r²SCAN predicts that WMoN2 (Pmm2) (uniaxially strained by +0.75% along [010]) (remark: without LO-TO splitting) has a top zone-centre optical mode of 586 cm^-1.

PET-OMat-S (machine-learned potential) gives BaFe2TiO6 (P4/mmm) (remark: without LO-TO splitting) a top zone-centre optical mode of 717 cm^-1.

PBEsol gives a sheet of HfSe2 (remark: without LO-TO splitting) a top zone-centre optical mode of 227 cm^-1.

PET-OMat-S (machine-learned potential) predicts that Al3AsSb2 (Imm2) (remark: without LO-TO splitting) has a top zone-centre optical mode of 333 cm^-1.

PBE+D3(BJ) predicts that InGa3TeSe3 (P3m1) (remark: without LO-TO splitting) has a top zone-centre optical mode of 296 cm^-1.

PET-MAD-S 1.6 (machine-learned potential) gives SnGeSi2O8 (C2/m) (remark: without LO-TO splitting) a top zone-centre optical mode of 869 cm^-1.

r²SCAN gives RbAgF3 (Pm-3m) (uniaxially strained by +1% along [111]) (remark: without LO-TO splitting) a top zone-centre optical mode of 439 cm^-1. In the lab, unstrained RbAgF3 (tetragonal distorted perovskite, I4/mcm) shows a highest zone-centre phonon of 477 cm⁻¹ (powder, 300 K, Raman).

LDA gives Be2MnCo (Fm-3m) (remark: doubtful; without LO-TO splitting) a top zone-centre optical mode of 590 cm^-1.

r²SCAN+D3(BJ) gives H4CaMgO4 (C2/m) (remark: without LO-TO splitting) a top zone-centre optical mode of 3827 cm^-1.

PET-OMAD-S (machine-learned potential) predicts that Al2PSb (R3m) ((10-10) in-plane biaxial strain of -1%) (remark: without LO-TO splitting) has a top zone-centre optical mode of 419 cm^-1.

PBE gives In4NP2Sb (P-4m2) (remark: without LO-TO splitting) a top zone-centre optical mode of 359 cm^-1.

PBE gives Hg3S2Se (P-3m1) (remark: without LO-TO splitting) a top zone-centre optical mode of 192 cm^-1.

MACE-MPA-0 (machine-learned potential) gives CsAuSe (Cmcm) (remark: without LO-TO splitting) a top zone-centre optical mode of 223 cm^-1.

PET-OMat-S (machine-learned potential) gives NbCrP8 (C2) (remark: without LO-TO splitting) a top zone-centre optical mode of 489 cm^-1.

PBE gives Ag3CuI4 (R-3m) (remark: without LO-TO splitting) a top zone-centre optical mode of 104 cm^-1.

rVV10 predicts that 2H-WS2 (P6_3/mmc) (remark: without LO-TO splitting) has a top zone-centre optical mode of 418 cm^-1. Experiment gives WS2 (P63/mmc) a highest zone-centre phonon of 438 cm⁻¹ (at 300 K, by infrared reflectance, on a pressed pellet).

PET-OMat-S (machine-learned potential) predicts that SiGe (R-3m) (uniaxially strained by -1% along [11-20]) (remark: without LO-TO splitting) has a top zone-centre optical mode of 458 cm^-1. Experimentally, Si0.5Ge0.5 (diamond-type random alloy, Fd-3m) has a highest zone-centre phonon of 490 cm⁻¹ (film, 300 K, Raman scattering).

r²SCAN+rVV10 gives Pb2ZrTiO6 (P4mm) ((001) in-plane biaxial strain of -2.4%) (remark: without LO-TO splitting) a top zone-centre optical mode of 818 cm^-1.

MACE-MPA-0 (machine-learned potential) gives HgZnS2 (P3m1) (under 3 GPa) (remark: without LO-TO splitting) a top zone-centre optical mode of 325 cm^-1.

PBE gives rutile SnO2 (P42/mnm) (at 5 GPa) (remark: without LO-TO splitting) a top zone-centre optical mode of 740 cm^-1. In the lab, SnO2 (rutile, P42/mnm) at ambient pressure shows a highest zone-centre phonon of 782 cm⁻¹ (single crystal, B2g, Raman active).

PBEsol predicts that a sheet of PbF2 (remark: without LO-TO splitting) has a top zone-centre optical mode of 243 cm^-1.

PET-OMat-S (machine-learned potential) predicts that WMoAl10 (P312) (remark: without LO-TO splitting) has a top zone-centre optical mode of 392 cm^-1.

PET-OMat-S+D3(BJ) (machine-learned potential) predicts that Mg2SnSiN4 (I-4) (ε = +1.5% along [100], all other strain components zero) (remark: without LO-TO splitting) has a top zone-centre optical mode of 754 cm^-1.

PBE gives chalcopyrite CuAlSe2 (I-42d) (remark: without LO-TO splitting) a top zone-centre optical mode of 349 cm^-1.